According to HSE, alpha-SnSe (Pnma) (+1.5% uniaxial strain along [001]) has a calculated band gap of 1.10 eV. Experiment gives unstrained SnSe (Pnma) a band gap of 0.86 eV (300 K, indirect).
At the DD-PBE0 level, Ca3MgTe4O16 (C2) shows a calculated band gap of 4.39 eV.
At the PBEsol0 level, Sn4Pb2S3Te3 (P3m1) (remark: doubtful) shows a calculated band gap of 0.77 eV.
According to HSE06+D3(BJ), SnSSe (Pbcm) has a calculated band gap of 2.66 eV. Experimentally, SnSSe (alloy, P-3m1) has a band gap of 1.59 eV (nanostructure, diffuse reflectance).
At the GW (G0W0 from HSE06) level, Ge2SeTe (Pmn21) (+2.4% biaxial strain in the (010) plane, other dimensions held) shows a calculated band gap of 1.20 eV.
According to HSE, PbMnZnF6 (P312) has a calculated band gap of 4.47 eV.
According to HISS+SOC, BaZnIn6 (P4/mmm) has a calculated band gap of 0.00 eV.
According to HSE, Ti2Ni (I4/mcm) has a calculated band gap of 0.00 eV.
At the HSE level, Ba2TlVO6 (R-3) (remark: doubtful) shows a calculated band gap of 2.60 eV.
According to HSE06+D3(BJ), MgGe2ZnO4 (Pmm2) has a calculated band gap of 0.92 eV.
At the vdW-DF-cx level, NbS2 (P63/mmc) shows a calculated band gap of 0.00 eV. In experiments on NbS2 (phase not stated), the band gap is 0 eV (a metal, no gap).
At the r²SCAN level, CaIn3 (Pm-3m) (in the CaPb3 lattice) shows a calculated band gap of 0.00 eV.
According to HSE, AlSiSb (P3m1) ((11-20) plane strained biaxially by +1.5%) has a calculated band gap of 0.47 eV.
According to SCAN+rVV10, YPd5Al4 (P4/mmm) (uniaxial strain ε = +0.75% along [100]) has a calculated band gap of 0.00 eV.
According to HSE03, Sc2Pd2Pb (P4/mbm) has a calculated band gap of 0.00 eV.
At the LDA (VWN) level, Ru3PtAl4 (Pmmm) shows a calculated band gap of 0.00 eV.